Task: estimate the GGA-PBE result for pre-perovskite PbTiO₃ (uniaxially strained by -2% along [001]).
Answer: a-axis lattice constant 12.82 Å, cell parameter along the c axis 3.718 Å, volumetric mass density 6.588 g/cm³, mean nearest-neighbour distance 1.925 Å, shortest Ti–X distance (X in the first shell) 1.777 Å and maximum first-shell Ti–neighbour separation r_max 1.937 Å
In the lab, unstrained PbTiO3 (P4mm) shows a density of 7.78 g/cm³ (ceramic). In the lab, unstrained PbTiO3 (I4/m) shows a = 12.385, c = 3.82 Å (293 K, diffraction).

Q: What does GGA-PBE give for molybdenum indium arsenide (Mo₆InAs) (No. 200)?
A: The a-axis lattice constant is 5.039 Å, the volumetric mass density is 9.933 g/cm³ and the mean nearest-neighbour distance is 2.548 Å.

Q: What does PBE+D3(BJ) give for ReWS₂Se₂ (No. 156) (under 3 GPa)?
A: The a-axis lattice constant is 3.156 Å, the cell parameter along the c axis is 12.16 Å, the volumetric mass density is 9.376 g/cm³, the mean nearest-neighbour distance is 2.434 Å, the shortest W–X distance (X in the first shell) is 2.396 Å and the maximum first-shell W–neighbour separation r_max is 2.522 Å.

Task: estimate the PBE+U result for rubidium copper iron fluoride (Rb₂CuFeF₆) (No. 139).
Answer: a-axis lattice constant 6.358 Å and cell parameter along the c axis 7.941 Å

Task: estimate the r²SCAN result for zirconium titanium hafnium silicide (Zr₂Ti₂Hf₃Si₅) (No. 5).
Answer: a-axis lattice constant 9.536 Å, unit-cell edge length b 8.527 Å, cell parameter along the c axis 5.201 Å, volumetric mass density 7.494 g/cm³, mean nearest-neighbour distance 2.722 Å and lattice angle β of the conventional cell 90.83 °

Task: estimate the PBE+U result for EuNb6Cd2Sn4 (P6/mmm).
Answer: a-axis lattice constant 5.834 Å and cell parameter along the c axis 9.770 Å

Q: What does GGA-PBE give for silver telluride (AgTe₃) (No. 229) (uniaxially strained by -0.75% along [111])?
A: The a-axis lattice constant is 6.142 Å, the volumetric mass density is 7.032 g/cm³, the mean nearest-neighbour distance is 3.071 Å, the shortest Ag–X distance (X in the first shell) is 3.071 Å, the maximum first-shell Ag–neighbour separation r_max is 3.071 Å and the average Poisson strain is 0.291 %.

Task: estimate the GGA-PBEsol result for intermetallic RuAl₂ (No. 139) (under 15 GPa).
Answer: a-axis lattice constant 3.054 Å, cell parameter along the c axis 8.224 Å, volumetric mass density 6.711 g/cm³, mean nearest-neighbour distance 2.532 Å, shortest Al–X distance (X in the first shell) 2.532 Å and maximum first-shell Al–neighbour separation r_max 3.054 Å
Experimentally, RuAl2 (Fddd) at ambient pressure has a density of 6.206 g/cm³ (X-ray).

Q: What does PBE+D3(BJ) give for tungsten molybdenum vanadium sulfide (WMo₂VS₈) (No. 156) (under biaxial strain of +1.5% in the (0001) plane)?
A: The a-axis lattice constant is 3.195 Å, the cell parameter along the c axis is 23.79 Å, the volumetric mass density is 5.395 g/cm³, the mean nearest-neighbour distance is 2.397 Å, the shortest W–X distance (X in the first shell) is 2.415 Å and the maximum first-shell W–neighbour separation r_max is 2.415 Å.

Task: estimate the r²SCAN result for tantalum arsenide (Ta₃As₅) (No. 47) (under 8 GPa).
Answer: a-axis lattice constant 3.215 Å, unit-cell edge length b 4.406 Å, cell parameter along the c axis 9.172 Å, volumetric mass density 11.72 g/cm³, mean nearest-neighbour distance 2.688 Å and shortest Ta–X distance (X in the first shell) 2.615 Å

Q: What does rev-vdW-DF2 give for Ni₂PAsSe₆ (No. 8) (under biaxial strain of -1.2% in the (001) plane)?
A: The a-axis lattice constant is 6.157 Å, the unit-cell edge length b is 10.65 Å, the cell parameter along the c axis is 6.515 Å, the volumetric mass density is 5.614 g/cm³, the mean nearest-neighbour distance is 2.346 Å and the shortest P–X distance (X in the first shell) is 2.256 Å.

Q: What does r²SCAN give for yttrium titanium oxide (Y₃TiO₆) (No. 189) (under biaxial strain of +2% in the (0001) plane)?
A: The a-axis lattice constant is 6.965 Å, the cell parameter along the c axis is 4.172 Å, the volumetric mass density is 3.890 g/cm³, the mean nearest-neighbour distance is 2.068 Å, the shortest Ti–X distance (X in the first shell) is 1.902 Å and the maximum first-shell Ti–neighbour separation r_max is 2.086 Å.

Task: estimate the GGA-PBE result for lead palladium oxide (PbPdO₂) (No. 74).
Answer: a-axis lattice constant 5.514 Å, unit-cell edge length b 9.588 Å, cell parameter along the c axis 4.772 Å, volumetric mass density 9.101 g/cm³ and mean nearest-neighbour distance 2.138 Å
In experiments on it, a = 5.463, b = 9.46, c = 4.66 Å (diffraction, on the paper's own axes).

Task: estimate the r²SCAN result for Sc4Al3N7 (R-3m) (+2% biaxial strain in the (0001) plane).
Answer: a-axis lattice constant 3.119 Å, cell parameter along the c axis 51.94 Å, volumetric mass density 4.085 g/cm³, mean nearest-neighbour distance 2.169 Å, shortest Al–X distance (X in the first shell) 2.119 Å and maximum first-shell Al–neighbour separation r_max 2.138 Å

Task: estimate the r2SCAN+rVV10 result for SnBiSbSe4 (R3m).
Answer: a-axis lattice constant 4.085 Å, cell parameter along the c axis 38.80 Å, volumetric mass density 6.800 g/cm³ and mean nearest-neighbour distance 2.832 Å

Q: What does GGA-PBE give for ScB2N3 (Cm) (+1% biaxial strain in the (001) plane)?
A: The a-axis lattice constant is 10.93 Å, the unit-cell edge length b is 2.716 Å, the cell parameter along the c axis is 7.456 Å, the volumetric mass density is 3.361 g/cm³, the mean nearest-neighbour distance is 1.589 Å and the shortest Sc–X distance (X in the first shell) is 1.991 Å.

Q: What does GGA-PBEsol give for half-Heusler YNiBi (No. 216)?
A: The a-axis lattice constant is 6.395 Å, the volumetric mass density is 9.058 g/cm³ and the mean nearest-neighbour distance is 2.769 Å.
In the lab, it shows a = 6.41 Å (half-Heusler (MgAgAs type), single crystal, X-ray diffraction).

Task: estimate the PBE+D3(BJ) result for PbSiAs₂ (No. 160) (under biaxial strain of +0.75% in the (0001) plane).
Answer: a-axis lattice constant 3.907 Å, cell parameter along the c axis 25.99 Å, volumetric mass density 5.585 g/cm³, mean nearest-neighbour distance 2.462 Å, shortest As–X distance (X in the first shell) 2.316 Å and maximum first-shell As–neighbour separation r_max 2.477 Å

Task: estimate the GGA-PBE result for MnNi₄B₂Si (No. 140).
Answer: a-axis lattice constant 5.597 Å and cell parameter along the c axis 9.970 Å

Task: estimate the PBE+U result for europium manganese iron germanide (EuMn₂Fe₂Ge₂) (No. 31).
Answer: a-axis lattice constant 3.978 Å, unit-cell edge length b 7.033 Å and cell parameter along the c axis 7.908 Å

Q: What does GGA-PBE give for intermetallic Ru₂Al₉ (No. 14) (under 3 GPa)?
A: The a-axis lattice constant is 6.274 Å, the unit-cell edge length b is 6.479 Å, the cell parameter along the c axis is 8.726 Å, the volumetric mass density is 4.191 g/cm³, the mean nearest-neighbour distance is 2.506 Å and the shortest Ru–X distance (X in the first shell) is 2.458 Å.

Q: What does GGA-PBEsol give for intermetallic VGa₃ (No. 223) (under 15 GPa) (remark: not the ground state; doubtful)?
A: The a-axis lattice constant is 4.793 Å, the volumetric mass density is 7.845 g/cm³, the mean nearest-neighbour distance is 2.467 Å, the shortest Ga–X distance (X in the first shell) is 2.397 Å, the maximum first-shell Ga–neighbour separation r_max is 2.935 Å and the ΔV/V_0 is -12.14 %.

Q: What does GGA-PBEsol give for Co3SeSn2Te (R3m)?
A: The a-axis lattice constant is 5.392 Å, the cell parameter along the c axis is 14.12 Å, the volumetric mass density is 8.701 g/cm³, the mean nearest-neighbour distance is 2.418 Å, the shortest Te–X distance (X in the first shell) is 2.412 Å and the maximum first-shell Te–neighbour separation r_max is 2.412 Å.

Q: What does GGA-PBEsol give for Ga₄Al₂P₅As (No. 25)?
A: The a-axis lattice constant is 3.879 Å, the unit-cell edge length b is 3.880 Å, the cell parameter along the c axis is 16.44 Å, the volumetric mass density is 3.775 g/cm³, the mean nearest-neighbour distance is 2.370 Å and the shortest Ga–X distance (X in the first shell) is 2.362 Å.